MgO2 (Pa-3) by HSE06+SOC → calculated widest gap near the Fermi level 6.347 eV, calculated gap between filled and empty levels 6.347 eV [expt.: MgO2 (Pa-3): optical gap = 4.41 eV (nanostructure, UV-Vis absorption)]
Sr2GeO4 (Fddd), Si substituting for Ge, 1 in 4 by hybrid DFT (HSE06) → calculated widest gap near the Fermi level 5.276 eV, calculated gap between filled and empty levels 5.276 eV
orthorhombic ordered AgSn₀.₅Si₀.₅Te₂ (Fmm2, No. 42) by DD-r²SCANH → calculated widest gap near the Fermi level 0.837 eV, calculated gap between filled and empty levels 0.837 eV
B4 MgSe, point defect Bi(Se), 1 out of 36 by r²SCAN0 (remark: doubtful) → calculated widest gap near the Fermi level 1.660 eV, calculated gap between filled and empty levels 1.660 eV [expt.: undoped MgSe (zinc blende, F-43m): band gap = 4.05 eV (300 K)]
LiOsF6 (R-3) by hybrid DFT (HSE06) (remark: doubtful) → calculated widest gap near the Fermi level 3.548 eV
monoclinic ordered In₀.₃₇₅Ga₀.₁₂₅Al₀.₅P (Pm, No. 6), point defect V(P)⁰ (site 3 of 8), 32 atoms per supercell by PBEsol+D3(BJ) → calculated widest gap near the Fermi level 0.526 eV, calculated gap between filled and empty levels 0.000 eV
rhombohedral K₂InBiBr₆ (R3, No. 146), point defect Sb(Bi), 1 out of 4 by GW (G0W0@r²SCAN) → calculated widest gap near the Fermi level 2.930 eV, calculated gap between filled and empty levels 2.930 eV
orthorhombic CoFeNiO₄ (Imma, No. 74) by hybrid DFT (HSE06) → calculated widest gap near the Fermi level 2.159 eV, calculated gap between filled and empty levels 2.159 eV, largest spin moment on one atom 3.974 μB
tetragonal MgNi₂O₄ (I4₁/amd, No. 141) by hybrid DFT (HSE06) → calculated widest gap near the Fermi level 1.741 eV, calculated gap between filled and empty levels 1.741 eV, largest spin moment on one atom 0.879 μB
monoclinic Y₂I₂Cl (C2/m, No. 12) by r²SCAN+D3(BJ)-ATM → calculated widest gap near the Fermi level 0.696 eV, calculated gap between filled and empty levels 0.696 eV
InAl4BAs6 (P3m1), Ti substituting for In, 1 in 4 by r²SCAN+rVV10 (remark: doubtful: the moment doesn't fit the electron count, so bands are partly filled on this k-mesh) → calculated widest gap near the Fermi level 0.333 eV, calculated gap between filled and empty levels 0.000 eV
rhombohedral ScAl₂CNO (R-3m, No. 166), point defect As(O), 1 out of 8 by hybrid DFT (HSE06) → calculated widest gap near the Fermi level 0.893 eV, calculated gap between filled and empty levels 0.000 eV
stannite Cu₂ZnGeS₄ (I-42m, No. 121), point defect P(Cu), 1 out of 10 by hybrid DFT (HSE06) → calculated widest gap near the Fermi level 1.422 eV, calculated gap between filled and empty levels 1.422 eV [expt.: undoped Cu2ZnGeS4 (stannite, I-42m): band gap = 2.25 eV (300 K, direct)]
monoclinic Bi₂InSe₄Cl (C2/m, No. 12) by GW (G0W0@r²SCAN) (remark: doubtful: the k-points may have missed a band edge, or a crossing of bands) → calculated widest gap near the Fermi level 1.757 eV, calculated gap between filled and empty levels 1.757 eV
monoclinic La₂Ti₂SiO₉ (C2/m, No. 12) by hybrid DFT (HSE06) → calculated widest gap near the Fermi level 4.234 eV, calculated gap between filled and empty levels 4.234 eV
tetragonal Rb₂NiF₅ (P4/mmm, No. 123), point defect Ba(Rb), 1 out of 8 by r²SCANh → calculated widest gap near the Fermi level 2.016 eV, calculated gap between filled and empty levels 0.000 eV, net spin moment of the cell 5 μB, largest spin moment on one atom 1.199 μB